Crystal & Space group & Case & Functional & Remark & Result & experimental value \\
\hline
Ba2ZrRuO6 & C2/m & - & MACE-MPA-0 (machine-learned potential) & - & G_VRH 59.33 GPa; E_VRH 154.4 GPa; Voigt-Reuss-Hill Poisson ratio ν_VRH 0.301; longitudinal wave velocity of the polycrystalline aggregate 5.720 km/s; transverse sound velocity v_t of the polycrystalline aggregate 3.052 km/s; Debye temperature (elastic) 414.6 K & - \\
tetragonal Pb2ZrNbO6 & P4mm, no. 99 & - & MACE-MPA-0 (machine-learned potential) & - & average volume per atom 14.7 A^3/atom & - \\
tetragonal GdLa2V2C6 & I4/mmm, no. 139 & - & PBE+U & - & average volume per atom 14.7 A^3/atom & - \\
WTiS3Se & P3m1 & on the lattice of WZrS3Se & rev-vdW-DF2 & - & electronic density of states near the Fermi level (within about 0.2 eV) 0.354 states/eV per atom & - \\
MoO2 & Fm-3m & - & HSE06 & - & maximum site-projected spin moment 1.917 μB & - \\
monoclinic CrHfCN & Cm, no. 8 & - & r²SCAN & - & net spin moment 0.00 μB/atom & - \\
TiTaNbAl9 & Fmm2 & - & revTPSS & - & average volume per atom 15.6 A^3/atom & - \\
tetragonal SrTiO3 & P4mm, no. 99 & - & GW (G0W0@LDA) & - & calculated minimum direct band gap 3.867 eV & SrTiO3 (Pm-3m): smallest direct gap 3.85 eV (spectroscopic ellipsometry at room temperature) \\
monoclinic Mg2HgZnS4 & Cm, no. 8 & constrained to the Mg2HgZnSe4 lattice & PBE+D3 & - & calculated E_g 1.27 eV & - \\
orthorhombic Ru4RhCo3 & Pmm2, no. 25 & +1% isotropic strain within the (001) plane & PBEsol & doubtful & net spin moment 0.34 μB/atom & - \\
Mg2SnBr6 & - & 2D slab, under an in-plane biaxial strain of -3% & SevenNet-0 (machine-learned potential) & - & ΔE vs. the undeformed cell 8.955 meV atom⁻¹; mean in-plane 2D stress (positive = tensile) -1.056 N/m & - \\
cubic Mo4GaSe8 & F-43m, no. 216 & +2.4% equibiaxial strain in (110), other strain components zero & PBEsol & - & maximum site-projected spin moment 0.164 μB; ΔE vs. the undeformed cell 10.63 meV atom⁻¹; avg. in-plane stress (+ = tension) 4.024 GPa & - \\